Compound; Space group; System; Method; Remark; Result; expt.
tetragonal W2MoAu2Si5; P4/nmm; -; r2SCAN meta-GGA; -; magnetic moment 0.00 μB per atom; -
monoclinic Ca2FeScO6; P21/c; element: O; r²SCAN+U; -; energy of a vacancy of O in a face 0.11 eV; -
orthorhombic Fe6B5C; Amm2; -; r2SCAN meta-GGA; -; magnetic moment 1.05 μB per atom; -
ZrGa3; I4/mmm; -; r2SCAN meta-GGA; -; "density 7.25 g/cm³; energy above competing phases 12 meV/atom; cohesive energy 4.06 eV/atom; states at Fermi level 0.26 per eV per atom"; -
tetragonal ScGaTeO6; P42nm; -; r²SCAN+rVV10; -; electron effective mass 0.43 electron masses; -
tetragonal ScVRu2; P4/mmm; (2 1 1) face; r2SCAN meta-GGA; -; surface energy 2.40 J/m²; -
Cs5HgCl4; P4/mmm; -; r²SCAN+rVV10; the magnetic order is undecided; magnetic moment 0.00 μB per atom; -
Be2SnSiAs4; P2221; -; HSE06 hybrid DFT; -; "theoretical least direct gap 1.36 eV; theoretical band gap with spin-orbit coupling 1.29 eV"; -
monoclinic LaCo2Si2; P21/c; (0 0 1) face, spin polarization neglected; r2SCAN meta-GGA; -; surface energy 1.66 J/m²; -
monoclinic PbTa7O19; P2; -; r2SCAN meta-GGA; -; magnetic moment 0.00 μB per atom; -
orthorhombic Bi12NiGa11O48; Cmmm; -; HSE06 hybrid DFT; with spin-orbit coupling; energy above competing phases 146 meV/atom; -
VMo2Si6; Immm; -; OFR2; -; magnetic moment 0.00 μB per atom; -
tetragonal Ru3Ge; P4/mmm; (0 0 1) face, slab: large; r2SCAN meta-GGA; -; adsorption energy of F by r2SCAN -0.74 eV; -
monoclinic Ga2AlRhO6; P21/m; -; HSE06 hybrid DFT; -; volume 10.4 Å³ per atom; -
NaZr3Nb6N6S6; P-31m; -; DFT (PBEsol); -; magnetic moment 0.00 μB per atom; -
tetragonal TiMoTe; I4/mmm; -; r2SCAN meta-GGA; -; magnetic moment 0.00 μB per atom; -
trigonal CsBi6NiGe4Te18; P-3m1; -; r²SCAN+rVV10; -; "shear modulus 4 GPa; Young's modulus 11 GPa"; -
cubic Co7NiGe16; Fm-3m; -; r2SCAN meta-GGA; -; volume 14.7 Å³ per atom; -
monoclinic Na4CuAgAs2; C2/m; -; r²SCAN+rVV10; -; magnetic moment 0.00 μB per atom; -
rhombohedral Sc3Ti4WN8; R-3m; -; r2SCAN meta-GGA; -; "shear modulus 183 GPa; Young's modulus 448 GPa"; -
tetragonal MoNi4Cu2Pb; I-4m2; -; r2SCAN meta-GGA; -; theoretical band gap 0.00 eV; -
triclinic Bi2O3; P-1; -; HSE06 hybrid DFT; -; theoretical least direct gap 3.60 eV; Bi2O3 (β, tetragonal, P-421c): band gap 2.58 eV
orthorhombic Na3VO4; Pnma; interstitial helium atom; r2SCAN meta-GGA; -; change of the cell's net moment with one He atom added 0.00 μB; -
cubic YAlO3; Ia-3; -; r2SCAN meta-GGA; -; bulk modulus 170 GPa; YAlO3 (Pnma): bulk modulus 192 GPa (isothermal equation of state from diffraction to 8.8 GPa)